When AgCu2 [Cmcm] is calculated with r²SCAN, the V/N is 13.5 Å^3/atom. We ran MACE-MPA-0 (machine-learned potential) on In4AsSb3 [Pmm2] and found that its V/N is 34.5 Å^3/atom. We ran GGA-PBEsol on Hf2ZrTiO8 [Pmm2] and found that its E_f is -3.34 eV/atom. In experiments on unstrained Ta2O5 (Amm2), the band gap is 4.0 eV (powder, diffuse reflectance). We ran AK13 on B-tantalum(V) oxide (uniaxial strain ε = -4.5% along [100]) and found that its computed band-gap energy is 4.02 eV.